DFT results

When AlB2-type zirconium diboride [P6/mmm, #191] is calculated with vdW-DF3-opt2, the a-axis lattice constant is 3.161 Å and the cell parameter along the c axis is 3.534 Å. When ZrB2 (P6/mmm) is measured, a = 3.17 Å (AlB2 type).

We ran BLYP on grossite calcium dialuminate and found that its formation energy per atom is -3.3 eV per atom. When it is measured, the formation enthalpy is -3999 kJ/mol (grossite, 298 K).

When cubic Laves phase Rh2La is calculated with DFT-LDA, the cell volume per atom is 18 Å3/atom. Measurements on it find a volume of 18.49 Å³/atom (diffraction).

We ran r²SCAN+D3 on boron carbide [Cm, #8] and found that its ε(0) is 8. Measurements on B4C (rhombohedral, R-3m) find a static permittivity of 10.